[GGA-PBE] PtPdSi [P-62m], (0001) in-plane biaxial strain of -1% (remark: without LO-TO splitting): ω_max(Γ) = 383 cm-1
[GGA-PBEsol] Ba2ScTaO6 [P4/mmm] (remark: without LO-TO splitting): ω_max(Γ) = 751 cm-1
[vdW-DF-cx] BN (boron nitride) [P6_3/mmc], (0001) in-plane biaxial strain of +2% (remark: without LO-TO splitting): ω_max(Γ) = 1242 cm-1; vs experiment: unstrained BN (hexagonal, P63/mmc): highest zone-centre phonon = 1370 cm⁻¹ (Lorentz oscillator parameters from literature infrared data)
[GGA-PBEsol] NbSe2 (niobium(IV) selenide), isolated sheet, constrained to the NbS2 lattice (remark: without LO-TO splitting): ω_max(Γ) = 318 cm-1
[GGA-PBE] Ba2AlNbO6 (barium aluminum niobate) [Fm-3m] (remark: without LO-TO splitting): ω_max(Γ) = 729 cm-1
[DFT-LDA] SnGeSi4 [P3m1], uniaxial ε_[1-100] = +1.5%, ε_⊥ = 0 (remark: without LO-TO splitting): ω_max(Γ) = 474 cm-1
[MACE-MPA-0 (machine-learned potential)] PtTa4C4Sn [P3m1] (remark: without LO-TO splitting): ω_max(Γ) = 490 cm-1
[PBE+D3] Zn2STe [P-4m2] (remark: without LO-TO splitting): ω_max(Γ) = 264 cm-1
[GGA-PBE] CdPbS2 [P4/mmm] (remark: without LO-TO splitting): ω_max(Γ) = 175 cm-1
[SevenNet-0 (machine-learned potential)] PdCuSn2 [Pnnm] (remark: without LO-TO splitting): ω_max(Γ) = 208 cm-1
[GFN1-xTB (tight binding)] TiMo3S8 [P-6m2] (remark: doubtful: it relaxed to a cell whose proportions differ from the given one's by over 8%; without LO-TO splitting): ω_max(Γ) = 403 cm-1
[GGA-PBEsol] MgCdZn2Se4 [Pm] (remark: without LO-TO splitting): ω_max(Γ) = 296 cm-1